Task: estimate the r²SCAN+rVV10 result for Ni2GeSi (space group Pmc21).
Answer: calculated band gap 0.0 eV

Task: estimate the revPBE result for Sb substituting for Ge (site 5 of 5) in SiGe5N8 (space group Pm) (1 in 10) (remark: doubtful).
Answer: net spin moment of the cell 0.333 μB and largest spin moment on one atom 0.062 μB

Q: What does GGA-PBE give for ScGaN2 (space group C2/m)?
A: The static permittivity is 132.

Q: What does PET-OMat-S (machine-learned potential) give for the (11-20) surface of breithauptite (NiSb) (space group P63/mmc) (5.9 Å film)?
A: The surface energy is 1.0 J/m2.

Q: What does r²SCAN give for Y₂In₃Sc₃N₈ (space group Pm)?
A: The density is 6.261 g/cm³, the mean distance to the nearest neighbour is 2.299 Å, the lattice constant a is 5.730 Å, the lattice constant b is 3.305 Å, the lattice constant c is 10.92 Å and the β of the conventional cell is 99.46 °.

Q: What does GGA-PBE give for a neutral missing aluminum atom (site 2 of 2) in Al₂InScO₆ (space group R3) (relative to the pure elements, supercell of 40 atoms)?
A: The defect formation energy is 11.7 eV.

Task: estimate the MACE-MPA-0 (machine-learned potential) result for a neutral missing phosphorus atom in Al₃NPSb (space group Cm) (relative to the pure elements, supercell of 36 atoms) (remark: doubtful: it relaxed to a cell whose proportions differ from the given one's by over 8%).
Answer: defect formation energy 2.0 eV

Q: What does HSE give for a sheet of Sn2Ge2TeSe7?
A: The calculated band gap is 0.5 eV.

Q: What does rev-vdW-DF2 give for a neutral interstitial hydrogen atom in NiTeSe (space group P3m1) (cell size N_atoms = 27)?
A: The density of states within about 0.4 eV of the Fermi level is 0.494 states/eV per atom.

Q: What does rev-vdW-DF2 give for Zn substituting for In (next to 2 As and 2 P) in In3Ga3P5As (space group Cm) (11.1% Zn)?
A: The calculated widest gap near the Fermi level is 0.347 eV and the calculated gap between filled and empty levels is 0.000 eV.

Task: estimate the PBE+D3(BJ) result for BiCdO₂Br (space group P2₁/m).
Answer: bulk modulus 45 GPa

Q: What does PET-OMAD-S (machine-learned potential) give for P substituting for S (next to 2 Cd and 2 Hg) in Cd3HgS2Se2 (space group Pmm2) (1 in 8)?
A: The substitution energy is 1.5 eV.

Task: estimate the PET-OMAD-S (machine-learned potential) result for a (0 0 1)-oriented NiLiO₂ surface (space group I4₁/amd) (film thickness 4.2 Å).
Answer: surface energy 1.4 J/m2

Task: estimate the GGA-PBEsol result for a (10-10)-oriented Mo₂W surface (space group P-3m1) (film thickness 3.8 Å).
Answer: surface energy 3.3 J/m2

Task: estimate the GGA-PBE result for a (1 0 0)-oriented BiSi₂NbO₈ surface (space group I-4m2) (film thickness 10.3 Å).
Answer: mean distance to the nearest neighbour 1.742 Å, distance between the film's outermost nuclei 9.212 Å and shortest distance between two atoms 1.615 Å

Q: What does GGA-PBE give for Al₂SeS (space group Pmn2₁)?
A: The volume is 26 Å³/atom.

Q: What does PET-OMat-S (machine-learned potential) give for an isolated sheet of W₂MoSeS₅ (remark: doubtful: the cell and its end members may not have kept one structure)?
A: The energy of mixing from Mo3SeS5 and W3SeS5 as such sheets is 0.256 meV/atom.

Experiment gives GeSe (orthorhombic (GeS-type, Pnma)) an ionisation energy of 5.47 eV (photoemission).
Q: What does LDA give for a sheet of alpha-GeSe (space group Pnma) (4 layers)?
A: The ionization energy is 5.0 eV.

Q: What does SevenNet-0+D3(BJ) (machine-learned potential) give for CdLi₆Cl₈ (space group Fm-3m)?
A: The shear modulus (Hill average) is 22.46 GPa, the Young's modulus (Hill average) is 56.83 GPa, the elastic constant C11 is 68.42 GPa, the elastic constant C12 is 26.27 GPa, the elastic constant C44 is 23.44 GPa and the highest zone-centre vibration of the computed cell is 369.2 cm⁻¹.

Task: estimate the GGA-PBE result for a neutral selenium antisite on the tellurium site in a sheet of GaInSeTe (cell size N_atoms = 36).
Answer: height between the outermost atoms 5.269 Å, mean outward shift of the defect site's first shell of neighbours -0.064 Å and largest shift of a host atom 0.083 Å

Task: estimate the LAK result for the (11-20) surface of Cd2SSe (space group P3m1) (8.4 Å film).
Answer: calculated smallest direct gap 2.383 eV

Q: What does GLLB-SC give for an isolated sheet of Sn₂Ge₂SSe₃ (space group Pm) (2 ML)?
A: The hole mass (harmonic mean over directions) is 0.403 m_e.

Task: estimate the HSE06@PBE result for a neutral missing oxygen atom (site 1 of 2) in ZrHfSi₂O₈ (space group I-4m2) (cell size N_atoms = 36).
Answer: calculated widest gap near the Fermi level 4.180 eV and calculated gap between filled and empty levels 4.180 eV

Task: estimate the GGA-PBEsol result for a (11-20)-oriented GaAg₂Ba surface (space group R-3m) (film thickness 6.9 Å).
Answer: mean distance to the nearest neighbour 2.835 Å, distance between the film's outermost nuclei 4.770 Å and shortest distance between two atoms 2.650 Å

Q: What does GGA-PBEsol give for a (1 1 0)-oriented TiGeSi surface (space group F222) (film thickness 6.3 Å)?
A: The work function is 4.7 eV.

Task: estimate the PET-OMat-S (machine-learned potential) result for AlInPAs (space group P3m1).
Answer: bulk modulus 62 GPa

Task: estimate the GGA-PBEsol result for a neutral missing germanium atom (site 1 of 2) in a sheet of GeAsSe (relative to the pure elements, supercell of 24 atoms).
Answer: defect formation energy 2.2 eV

Task: estimate the GGA-PBEsol result for H substituting for N (next to 2 Hf and 4 Zr) in HfZrN2 (space group P4/mmm) (1 in 16) (remark: doubtful).
Answer: substitution energy 2.8 eV

Q: What does LDA give for a (11-20)-oriented SnSi₂Ge₃ surface (space group P3m1) (slab thickness 6.2 Å, H-passivated)?
A: The electron affinity is 3.5 eV.

Task: estimate the GGA-PBEsol result for LaSbTe (space group P4/nmm) (remark: doubtful).
Answer: density of states within about 0.2 eV of the Fermi level 0.215 states/eV per atom

Q: What does GGA-PBE give for a (1 1 0)-oriented Nb₃Ta surface (space group Fm-3m) (film thickness 4.6 Å)?
A: The density of states within about 0.2 eV of the Fermi level is 1.286 states/eV per atom.

Task: estimate the MACE-MPA-0+D3(BJ) (machine-learned potential) result for GaIn₃Se₄ (space group Cm).
Answer: shear modulus (Hill average) 15.58 GPa, Young's modulus (Hill average) 39.46 GPa and Poisson's ratio (Hill average) 0.266